crystal, space group, system, method, remark, result, observed
SrLaNiO₄, Cmcm, "Zr_La center, sublattice concentration 1/4", GGA-PBEsol, doubtful: the cell isn't fully relaxed, substitution energy 0.30 eV, -
Eu₂CN₂Cl₂(100) surface, C2/m, 14.2 Å slab, GGA-PBEsol, -, specific surface energy 0.76 J/m², -
In₃Al₂AsSb₄, C2, -, r²SCAN, -, reciprocal of the direction-averaged inverse hole effective mass 0.113 mₑ, -
PbHfO₃(010) surface, P2₁/m, 8.6 Å slab, HSE, -, calculated band-gap energy 4.00 eV, "bulk PbHfO3 (perovskite, Pbam): band gap 3.4 eV (optical measurement)"
matlockite-type EuOCl, -, "F_O center, sublattice concentration 1/8", r²SCAN, -, substitution energy -2.64 eV, -
Sc₃HfC₂Sb₂, P3m1, -, HSE, doubtful: it includes the strain energy of another functional's geometry, heat of formation -0.88 eV/atom, -
Hf₆Al₂N(111) surface, Fm-3m, 20.1 Å slab, HSE, -, average DOS within approximately ±0.2 eV of the Fermi level 0.660 states/eV per atom, -
RhCo₃Pt, R3m, -, MACE-MPA-0 (machine-learned potential), -, heat of formation 0.06 eV/atom, -
CdHg₃Se₃Te, R3m, -, PBEsol+D3(BJ), -, calculated E_LUMO − E_HOMO 0.000 eV, -
BaRh₂In(11-20) surface, R-3m, 11.5 Å slab, BEEF-vdW, -, workfunction 3.50 eV, -
NiRe2O8, P-3m1, "Mo substituting for Re, 1 in 6", r²SCAN, -, total magnetization of the cell 7 Bohr magnetons; largest local spin magnetic moment μ_spin 1.813 Bohr magnetons, -
orthorhombic BaCu₂S₂(001) surface, -, 10.2 Å slab, GGA-PBEsol, -, IP 2.71 eV, -
HgZnSSe, Cm, "Te_S center (next to 1 Hg and 3 Zn), sublattice concentration 1/9", HISS, -, calculated max. energy gap near EF 1.144 eV; calculated E_LUMO − E_HOMO 1.144 eV, -
hcp Ca(0001) surface, P6₃/mmc, 9.6 Å slab, r2SCAN+D4, -, calculated band-gap energy 0.00 eV, "bulk Ca (Fm-3m): band gap 0 eV (a metal, no gap)"
tetragonal Fe₂B, -, "Sb_Fe center, sublattice concentration 1/16", GGA-PBEsol, doubtful: two programs disagree under PBEsol, substitution energy 2.99 eV, -
Sc₃Ag₃Te₂Se₄, C2/m, -, GGA-PBEsol, doubtful: the gap is so narrow that the bands may be inverted, reciprocal of the direction-averaged inverse hole effective mass 0.219 mₑ, -
CaB₂C₂(100) surface, I4/mcm, 10.7 Å slab, r²SCAN, -, IP 5.24 eV, -
GaAl₄As₃Sb₂, I-4m2, -, r²SCAN, -, reciprocal of the direction-averaged inverse hole effective mass 0.209 mₑ, -
Ti₃Cr₃CN₅, P3m1, -, r2SCAN+rVV10, not the ground state, average DOS within approximately ±0.4 eV of the Fermi level 0.368 states/eV per atom; spin polarisation near the Fermi level 37.44 %; largest local spin magnetic moment μ_spin 2.584 Bohr magnetons, -
SrMg₂Zn₂In₂(11-20) surface, R-3m, 6.9 Å slab, r2SCAN+D3(BJ)+SOC, doubtful: it includes the strain energy of another functional's geometry, specific surface energy 0.88 J/m², -
Ruddlesden-Popper Ba2SnO4, I4/mmm, "Ge substituting for O (next to 1 Sn), 1 in 20", DD-r2SCANH, -, calculated max. energy gap near EF 2.707 eV; calculated E_LUMO − E_HOMO 2.707 eV; total magnetization of the cell 2 Bohr magnetons; largest local spin magnetic moment μ_spin 0.739 Bohr magnetons, -
LaScNiP₂(10-10) surface, P6₃mc, 10.4 Å slab, GGA-PBEsol, -, calculated band-gap energy 0.00 eV, -
Sc₄ZrRu₅(101) surface, P4/mmm, 12.5 Å slab, r2SCAN+rVV10, -, average DOS within approximately ±0.2 eV of the Fermi level 0.762 states/eV per atom, -
Mg₂HgSe₃(010) surface, Cc, 12.7 Å slab, rev-vdW-DF2, -, calculated band-gap energy 1.57 eV, -
Sc₆RhAs₂, P-62m, -, GGA-PBEsol, without LO-TO splitting, top zone-centre optical mode 281 1/cm, -
Hf2Ge, I4/mcm, "(100) surface, 6.5 Å film", r²SCAN, -, average distance from each atom to its closest neighbor 2.723 angstrom; slab thickness between the outermost nuclei 4.932 angstrom; shortest interatomic distance d_min 2.647 angstrom, -
La8P3NTe4, R-3m, "neutral La vacancy (next to 3 P and 3 Te), 32-atom cell, from the pure elements", r2SCAN+SOC, doubtful: it includes the strain energy of another functional's geometry, formation energy E_f 3.77 eV, -
ZnInNO, Pca2₁, -, DFT-LDA, -, calculated max. energy gap near EF 0.257 eV; calculated E_LUMO − E_HOMO 0.257 eV, -
Li₃NbO₄, I4/mmm, -, HSE, -, calculated band-gap energy 2.69 eV, -
V₂MnBr₆, C2/m, "2D form, 2 monolayers", HSE, not the ground state, IP 6.37 eV, -
ordered Ta₀.₅Nb₀.₅S₂, I4₁md, -, PET-OMAD-S (machine-learned potential), doubtful: the cell is unstable against strain in DFT, bulk modulus B 115 GPa, -
Y₃AgAl₃Ge₂(10-10) surface, P-62m, 12.1 Å slab, PET-OMat-S (machine-learned potential), -, specific surface energy 1.01 J/m², -